Simulation summary

- FeF3 in Pmmn: r²SCAN+U ρ 3.69 g/cm^3, E_hull (compound itself excluded from the hull) 154 meV per atom; vs expt.: FeF3 (hexagonal): density = 3.52 g/cm³
- hexagonal Ca5Bi3 in P6_3/mcm, #193: DFT-HSE06 theoretical energy gap 0.00 eV
- rhombohedral Zr2Nb4Fe7 in R-3m, #166, (11-20) facet: DFT-r2SCAN surface energy γ 2.52 J m-2
- monoclinic NiScSe in P2_1/m, #11: r²SCAN+rVV10 average volume per atom 18.2 Å3/atom
- triclinic Ag2HfTiO5 in P1, #1: DFT-r2SCAN net spin moment 0.00 Bohr magnetons per atom
- monoclinic Y2SiO5 (yttrium monosilicate) in P2_1/c, #14: r²SCANh formation energy from the elements -3.67 eV per atom; vs expt.: Y2SiO5 (C2/c): formation enthalpy = -2868 kJ/mol, or -3.716 eV/atom (high-temperature drop solution calorimetry)
- trigonal Ni2Pt7 in P-31m, #162: PBEsol+DMFT at 600 K with a fixed double counting, paramagnetic DMFT spectral gap in the paramagnetic state 0.0 eV, correlation-induced mass enhancement calculated with DMFT 1.49, DMFT Sommerfeld coefficient per mole of formula units 59.4 mJ/(mol K²), maximum instantaneous local moment along a single axis (DMFT) 1.07 Bohr magnetons, maximum persistent local moment μ_loc (one Cartesian component, paramagnetic DMFT) 0.51 Bohr magnetons
- Zr3Os3Si2B in P-62m: DFT-r2SCAN average volume per atom 15.0 Å3/atom
- monoclinic Cs2SrSnI6 in P2_1/c, #14: r²SCAN+rVV10 ρ 4.59 g/cm^3, E_hull (compound itself excluded from the hull) -2 meV per atom, cohesion energy 3.06 eV per atom
- monoclinic NiB2O4 (nickel metaborate) in C2/c, #15: DFT-HSE06 Young's modulus calculated with HSE06 306 GPa, elastic shear modulus 122.3 GPa, K_HSE06 204 GPa
- tetragonal SrMg2Fe2Cu2P4 in I4mm, #107: DFT-PBEsol elastic shear modulus 56 GPa, tensile modulus 142 GPa
- Au2HfO5 in Pmn21: DFT-r2SCAN ρ 10.70 g/cm^3, E_hull (compound itself excluded from the hull) 37 meV per atom, cohesion energy 4.90 eV per atom
- cubic Be4Ge5As6Po in F-43m, #216: DFT-r2SCAN ρ 5.29 g/cm^3, E_hull (compound itself excluded from the hull) 26 meV per atom, cohesion energy 3.55 eV per atom
- tetragonal PtCrO4 in I4_1md, #109, (100) facet: DFT-r2SCAN work function 6.56 eV
- monoclinic YCuMnO4 in P2/m, #10: r²SCAN+U ρ 5.24 g/cm^3, E_hull (compound itself excluded from the hull) 54 meV per atom
- Cu5In3 in Pm: DFT-r2SCAN average volume per atom 15.7 Å3/atom
- BiNi2ScO6 in R3: r²SCAN+U average volume per atom 11.4 Å3/atom
- cubic ordered ScGa0.5Al0.5 in Fm-3m, #225: DFT-PBEsol bulk modulus B_0 82 GPa
- monoclinic Y2Zr2O4NI3 in P2_1/m, #11: r²SCAN+rVV10 ρ 5.50 g/cm^3, cohesion energy 6.25 eV per atom
- Mg2Al2O5 in Cmcm: DFT-r2SCAN theoretical energy gap 4.94 eV
- trigonal ZrMn2Ru3 in P-3m1, #164, (10-11) facet: DFT-r2SCAN surface energy γ 1.98 J m-2
- tetragonal YbCrSb in P4/nmm, #129: r²SCAN+rVV10 bulk modulus B_0 61 GPa
- NiHfSe4 in P2: r²SCAN+rVV10 average volume per atom 21.6 Å3/atom
- TiO(NO3)2 in I-4: r²SCAN+rVV10 formation energy from the elements -1.14 eV per atom
- tetragonal Cu2Au4O3 in P4_2/nnm, #134: DFT-r2SCAN ρ 11.20 g/cm^3, E_hull (compound itself excluded from the hull) 250 meV per atom, cohesion energy 3.47 eV per atom
- rhombohedral Cd3AsI3 in R3m, #160: DFT-r2SCAN ρ 5.08 g/cm^3, E_hull (compound itself excluded from the hull) 77 meV per atom, cohesion energy 1.88 eV per atom
- IrSb2O5 in Pbcn: r²SCAN+rVV10 theoretical energy gap 0.00 eV
- triclinic NiNbF8 in P-1, #2: r²SCAN+U+rVV10 average volume per atom 13.0 Å3/atom
- hexagonal ZnCo3Sb4O14 in P6_3, #173: r²SCAN+U (remark: the magnetic order is undecided) largest atomic magnetic moment 2.49 Bohr magnetons, μ_0M_s 0.00 T, FM stabilisation energy against the most favourable competing order -7 meV per magnetic atom
- monoclinic PtTi2Te4 in Cm, #8: r²SCAN+rVV10 ρ 7.26 g/cm^3, E_hull (compound itself excluded from the hull) 52 meV per atom, cohesion energy 4.46 eV per atom, total DOS at the Fermi energy 0.45 per eV per atom
- Mg2Sc2Se5 in P-3m1: r²SCAN+rVV10 average volume per atom 25.7 Å3/atom
- monoclinic TiNbNi2 in P2_1/c, #14: DFT-r2SCAN formation energy from the elements -0.32 eV per atom